Calculated properties

Task: estimate the r²SCAN+SOC result for WMo3Te2Se6 (P3m1) (remark: The undoped crystal's own electrons and holes change the coefficient by 10 μV/K or more up to 10¹⁸ per cm³ at 600 K and up to 10²⁰ at 900 K, and the second set's often at heavier doping and lower temperature too. Those values, of which some even have their sign reversed, hang on the gap, and on giving electrons and holes the same relaxation time. r2SCAN usually makes a gap too narrow. HSE06 gives these bands a gap of 0.83 eV).
Answer: undoped Seebeck coefficient (c, 300 K) -1540 μV/K and undoped Seebeck coefficient (c, 600 K) -862 μV/K

Task: estimate the r²SCAN with HSE06 band edges result for interstitial In in CaIn2O4 (Fd-3m) (in the growth that favours it most).
Answer: formation energy with Fermi level at valence band top (charge +1) 0.71 eV

Q: What does r²SCAN give for AgAsO2 (No. 5)?
A: The rms displacement at 298 K (Ag, a) is 0.118 Å, the rms displacement at 298 K (Ag, b) is 0.164 Å, the rms displacement at 298 K (Ag, c) is 0.136 Å, the rms displacement at 298 K (As, a) is 0.102 Å, the rms displacement at 298 K (As, b) is 0.101 Å and the rms displacement at 298 K (As, c) is 0.103 Å.

Q: What does r²SCAN with HSE06 band edges give for Pr substituting for Ba (Pr_Ba) in BaSi7N10 (No. 7) (defect formation energy minimized over growth conditions)?
A: The formation energy with Fermi level in mid gap is 1.05 eV.

Task: estimate the r²SCAN with HSE06 band edges result for Sn on Sr's site in orthorhombic SrSnO3 (Pnma) (in the growth that favours it most) (remark: further charges may be stable).
Answer: formation energy with Fermi level in mid gap -0.08 eV

Task: estimate the r²SCAN result for IrNa2H5 (No. 62).
Answer: field gradient Vzz (Ir) -29.4 ×10²¹ V/m², field gradient's asymmetry (Ir) 0.06, quadrupole coupling size (Ir) 581 MHz and highest NQR line (Ir) 290 MHz

Task: estimate the HSE06 result for HoPbCsBr6 (No. 149) (remark: 4f levels left out).
Answer: calculated band gap with spin-orbit coupling 3.94 eV and calculated least direct gap with spin-orbit coupling 3.94 eV

Q: What does r²SCAN give for Ag3IrBa6 (No. 14)?
A: The field gradient Vzz (Ir) is -2.17 ×10²¹ V/m², the field gradient's asymmetry (Ir) is 0.64, the quadrupole coupling size (Ir) is 42.9 MHz and the highest NQR line (Ir) is 22.8 MHz.

Task: estimate the r²SCAN+SOC result for Co2NiInN (P4/mmm).
Answer: magnetic anisotropy constant 1.16 MJ/m³, magnetic anisotropy energy 0.20 meV per magnetic atom, magnetic anisotropy field 6.3 T, magnetic hardness parameter 2.63 and bound on the energy product 42 kJ/m³

Q: What does r²SCAN with HSE06 band edges give for the Ca self-interstitial (Ca_i) in orthorhombic ZrCaO3 (No. 62) (defect formation energy minimized over growth conditions)?
A: The formation energy with Fermi level in mid gap is 0.98 eV.

Q: What does r²SCAN+rVV10 give for Pd2RhBa8 (No. 12)?
A: The resistivity times mean free path along worst axis is 106 ×10⁻¹⁶ Ω m².

Task: estimate the HSE06 result for Ca vacancy in Ca2Ge (Fm-3m).
Answer: transition level above valence band (+3/+2) 0.13 eV, transition level below conduction band (+3/+2) 0.90 eV and transition level above valence band (+2/0) 0.34 eV

Task: estimate the r²SCAN result for the 197Au Mössbauer spectrum of AuSb2O6 (P21/c).
Answer: quadrupole splitting (Au) -1.73 mm/s, field gradient Vzz (Au) -16.2 ×10²¹ V/m² and field gradient's asymmetry (Au) 0.24

Task: estimate the r²SCAN+U result for Mn3CoMgO8 (No. 8).
Answer: field gradient Vzz (Mg) 0.29 ×10²¹ V/m², field gradient's asymmetry (Mg) 0.12, quadrupole coupling size (Mg) 1.39 MHz, highest NQR line (Mg) 0.415 MHz, field gradient Vzz (Co) 10.8 ×10²¹ V/m² and field gradient's asymmetry (Co) 0.92

Task: estimate the r²SCAN result for Au5Pd6Cr (No. 71).
Answer: quadrupole coupling size (Cr) 1.20 MHz

Task: estimate the r²SCAN+SOC result for MoS2 (P63/mmc).
Answer: undoped carriers of each sign (600 K) 4.6e+14 per cm³

Task: estimate the r²SCAN result for VCrMn2 (P4/mmm) (remark: may be wrong, to judge by measurements).
Answer: spin wave stiffness 9870 meV Å² and exchange stiffness 71 pJ/m

Task: estimate the r²SCAN shifted to the HSE06 gap result for CrMg3N3 (No. 63).
Answer: direct absorption at 589 nm 24 per μm

Q: What does r²SCAN+SOC give for V2ZrNa3S6 (No. 12)?
A: The orbital moments (spins along [0.09 0.35 1], V) is -0.033 μB and the orbital moments (spins along [1 0.39 −0.15], V) is -0.026 μB.

Task: estimate the r²SCAN result for HgFrF4 (No. 15).
Answer: field gradient Vzz (Hg) 15.4 ×10²¹ V/m², field gradient's asymmetry (Hg) 0.58, quadrupole coupling size (Hg) 144 MHz and highest NQR line (Hg) 76.2 MHz

Task: estimate the r²SCAN result for Sr2YOsO6 (P21/c).
Answer: field gradient Vzz (Os) 1.13 ×10²¹ V/m², field gradient's asymmetry (Os) 0.82, quadrupole coupling size (Os) 23.5 MHz and highest NQR line (Os) 13.0 MHz

Task: estimate the HSE06+SOC result for Hg2CuBSe4 (No. 82).
Answer: undoped Seebeck coefficient (300 K) -844 μV/K, undoped Seebeck coefficient (600 K) -422 μV/K and undoped Seebeck coefficient (900 K) -280 μV/K

Task: estimate the r²SCAN result for NbGaO4 (No. 12).
Answer: hole Frohlich coupling 5.07 and hole polaron binding 443 meV

Task: estimate the r²SCAN result for Ru3Ba4O10 (No. 64).
Answer: Neel temperature 30 K, mean field temperature 185 K and Curie Weiss temperature -97 K
Experimentally, it has a Néel temperature of 105 K (roughly).

Q: What does r²SCAN+rVV10 and r²SCAN give for BeAg2SiTe4 (No. 82)?
A: The hole polaron mass is 0.34 m_e.

Q: What does r²SCAN with HSE06 band edges give for Hf on Li's site in ferroelectric LiTaO3 (R3c) (in the growth that favours it most) (remark: further charges may be stable)?
A: The formation energy with Fermi level at valence band top (charge +3) is -11.73 eV and the formation energy with Fermi level at valence band top (charge +2) is -6.85 eV.

Q: What does r²SCAN+U give for Ca3Ge3Mo2O12 (No. 230) (at 300 kelvin)?
A: The median free path (heat carriers) is 43 nm, the median speed (heat carriers) is 3.4 km/s and the median lifetime (heat carriers) is 11 ps.

Task: estimate the r²SCAN result for Hf4RhIn (P4/mmm).
Answer: lowest plasmon 13.25 eV and width of hyperbolic range 0.00 eV

Q: What does HSE06+SOC give for holes in BiSbTe3 (No. 10)?
A: The Seebeck coefficient at 300 K (doping 1e+21 per cm³) is 31 μV/K.

Q: What does r²SCAN give for Ba2YPdO6 (Fm-3m)?
A: The spin wave stiffness is 624 meV Å² and the exchange stiffness is 1.7 pJ/m.

Task: estimate the r²SCAN+rVV10 result for the 197Au Mössbauer spectrum of AuTlSe (No. 74).
Answer: quadrupole splitting (Au) -4.95 mm/s, field gradient Vzz (Au) -46.7 ×10²¹ V/m² and field gradient's asymmetry (Au) 0.02

Q: What does G0W0@r²SCAN give for Ba2ZnV2O8 (P21/c) (on the r2SCAN structure)?
A: The calculated least direct gap is 5.73 eV.